{"formula": "Si2Ge2H", "case": "2D sheet, bromine replacing the outermost hydrogen", "xc": "DFT-PBEsol", "electron affinity χ [eV]": 4.96}
{"formula": "LiH", "sg": "Fm-3m", "case": "(110)-oriented surface, slab thickness = 14.1 Å", "xc": "DFT-PBEsol", "electron affinity χ [eV]": 1.48}
{"formula": "Al2GaP2As", "sg": "Imm2", "case": "(010)-oriented surface, slab thickness = 17.6 Å", "xc": "rSCAN", "electron affinity χ [eV]": 4.36}
{"formula": "TiGe2O6", "sg": "C2", "case": "(001) surface, 11.6 Å film", "xc": "DFT-PBEsol", "electron affinity χ [eV]": 4.80}
{"formula": "HgZnSSe", "sg": "P3m1", "case": "(11-20) surface, 4.0 Å film", "xc": "DFT-PBEsol", "electron affinity χ [eV]": 3.81}
{"formula": "InGa2Al3Te6", "case": "2D sheet", "xc": "DFT (r2SCAN)", "remark": "doubtful", "electron affinity χ [eV]": 3.23}
{"formula": "Ga2O3", "case": "(100) film, about 12 Å thick, with Al for the outermost Ga", "xc": "RPBE", "electron affinity χ [eV]": 3.85}
{"formula": "YGaO3", "sg": "C2/m", "case": "(001)-oriented surface, slab thickness = 12.0 Å", "xc": "DFT-PBE", "electron affinity χ [eV]": 4.61}
{"formula": "ordered Sr0.5Ca0.5TiO3", "case": "(100)-oriented slab, thickness ≈ 8 Å", "xc": "PBE0+D3(BJ)", "electron affinity χ [eV]": 2.79}
{"formula": "La2ScInO6", "sg": "P21/c", "case": "(010)-oriented surface, slab thickness = 5.9 Å", "xc": "WC", "electron affinity χ [eV]": 2.34}
{"formula": "GaAlP2", "sg": "P3m1", "case": "(11-20) surface, 7.7 Å film", "xc": "DFT (r2SCAN)", "electron affinity χ [eV]": 3.81}
{"formula": "InGaAlP3", "sg": "P3m1", "case": "(11-20)-oriented surface, slab thickness = 8.0 Å", "xc": "PBE0@PBE", "electron affinity χ [eV]": 3.50}
{"formula": "ordered GaP0.4As0.6", "sg": "R3m", "case": "(11-20)-oriented surface, slab thickness = 7.9 Å", "xc": "DFT-PBE", "electron affinity χ [eV]": 3.92}
{"formula": "ZrS2", "sg": "Pca21", "case": "(100) surface, 12.8 Å film", "xc": "r²SCAN+rVV10", "electron affinity χ [eV]": 2.99}
{"formula": "alpha-cristobalite SiO2", "sg": "P41212", "case": "(001)-oriented surface, slab thickness = 10.3 Å", "xc": "HSE06@PBE", "electron affinity χ [eV]": 3.58, "observed": "SiO2 (phase not stated): electron affinity = 0.9 eV"}
{"formula": "WSSe", "sg": "Pm", "case": "2D sheet, 2 ML", "xc": "optB88-vdW", "remark": "doubtful", "electron affinity χ [eV]": 3.94}
{"formula": "CsCl-type RbI", "sg": "Pm-3m", "case": "(110) surface, 18.5 Å film", "xc": "DFT-PBEsol", "electron affinity χ [eV]": 1.77, "observed": "RbI (Fm-3m): electron affinity = 1.2 eV"}
{"formula": "B3 AlP", "case": "(110)-oriented surface, slab thickness = 11.7 Å", "xc": "MS2", "electron affinity χ [eV]": 4.39}
{"formula": "HfSnO4", "sg": "Cmmm", "case": "(010)-oriented surface, slab thickness = 13.6 Å", "xc": "DFT-PBE", "electron affinity χ [eV]": 5.87}
{"formula": "GeP", "sg": "C2/m", "case": "2D sheet, 2 ML", "xc": "HSE06@PBE", "electron affinity χ [eV]": 3.90}
{"formula": "ordered Sc0.6Al0.4N", "sg": "C2/m", "case": "(100)-oriented surface, slab thickness = 13.2 Å", "xc": "DFT-PBEsol", "electron affinity χ [eV]": 3.17}
{"formula": "wurtzite InAs", "sg": "P63mc", "case": "(11-20) surface, 6.6 Å film", "xc": "DFT-PBE", "electron affinity χ [eV]": 4.14, "observed": "InAs (F-43m): electron affinity = 4.9 eV"}
{"formula": "InAlB2Sb4", "sg": "Cm", "case": "(010) surface, 4.0 Å film", "xc": "DFT-PBEsol", "electron affinity χ [eV]": 4.16}
{"formula": "MoO3", "case": "phosphorus substitutional on oxygen (PO) (site 1 of 3) in a sheet, P doping level: 8.33%", "xc": "HSEsol", "remark": "doubtful", "electron affinity χ [eV]": 6.65}
{"formula": "NiSnAs2", "sg": "R3m", "case": "(11-20) surface, 6.0 Å film", "xc": "DFT (LDA)", "electron affinity χ [eV]": 4.59}
{"formula": "2H-SiC", "sg": "P63mc", "case": "(10-10) surface, 13.4 Å film, hydrogen-capped", "xc": "HSE06@PBE", "electron affinity χ [eV]": 1.90}
{"formula": "K2PtH4", "sg": "I4/mmm", "case": "(100) surface, 11.4 Å film", "xc": "DFT-PBEsol", "electron affinity χ [eV]": 2.41}
{"formula": "MgO", "sg": "Pm-3n", "case": "(001) surface, 9.4 Å film", "xc": "DFT (r2SCAN)", "electron affinity χ [eV]": 3.41, "observed": "MgO (Fm-3m): electron affinity = 1 eV"}
{"formula": "alpha-GeS", "case": "2D sheet, 2 ML", "xc": "DFT (LDA)", "electron affinity χ [eV]": 3.65, "observed": "GeS (Pnma): electron affinity = 4.11 eV (photoemission ionisation energy minus band gap)"}
{"formula": "BiSbTe3", "sg": "P2/m", "case": "2D sheet, layer count 1", "xc": "PBE+D3(BJ)", "electron affinity χ [eV]": 4.24}
{"formula": "M'-YTaO4", "case": "(010)-oriented surface, slab thickness = 10.8 Å", "xc": "DFT-PBEsol", "electron affinity χ [eV]": 3.50}
{"formula": "MgZn2Se3", "sg": "Imm2", "case": "(010)-oriented surface, slab thickness = 12.2 Å", "xc": "DFT-PBEsol", "electron affinity χ [eV]": 4.07}